| Crystal | Symmetry | System | Theory | Remark | Result | measured |
|---|---|---|---|---|---|---|
| Pd₃Te₂(010) surface | Ibam | film thickness 10.9 Å | r2SCAN | - | average DOS within approximately ±0.2 eV of the Fermi level 0.606 states/eV per atom | - |
| Rh₂Ga₂Ge(101̄0) surface | P3̄m1 | film thickness 7.2 Å | HSE06 | doubtful | average DOS within approximately ±0.2 eV of the Fermi level 0.357 states/eV per atom | - |
| YHfNi₂Al₄(010) surface | Amm2 | film thickness 8.1 Å | HSE06 | - | WF 4.1 eV | - |
| SnGe₂Si₅ | Amm2 | point defect Pb_Sn, 1/4 substitution | HSE06 | - | calculated maximum bandgap in the neighbourhood of the Fermi energy 0.213 eV; calculated energy of the lowest unoccupied state relative to the highest occupied state 0.213 eV | - |
| MnFe₃Co₃Pt | P4mm | point defect Co_Fe⁰ (next to 2 Co, 6 Fe, 2 Mn and 2 Pt), supercell of 32 atoms | PBEsol | not the ground state | average DOS within approximately ±0.4 eV of the Fermi level 1.269 states/eV per atom; spin polarisation of the electronic states near the Fermi level -6.82 %; net magnetic moment of the simulation cell (spin only) 60.51 μ_B; largest single-site spin moment (m_max) 2.960 μ_B | - |
| MgNiO₃(001) surface | Pnma | film thickness 9.7 Å | vdW-DF3-opt1 | - | electron affinity (EA) 6.2 eV | - |
| Ag₂PbSnCl₆ | R3 | point defect V_Ag⁰ (site 1 of 2), 30-atom cell, chemical potentials of the pure elements | PBEsol | - | formation energy 0.5 eV | - |
| Cu2Sb-type manganese aluminum germanide | - | - | BEEF-vdW | - | average DOS within approximately ±0.4 eV of the Fermi level 0.453 states/eV per atom; spin polarisation of the electronic states near the Fermi level -1.47 %; largest single-site spin moment (m_max) 2.198 μ_B | ordered moment 1.4 μB (powder, for Mn, neutron diffraction) |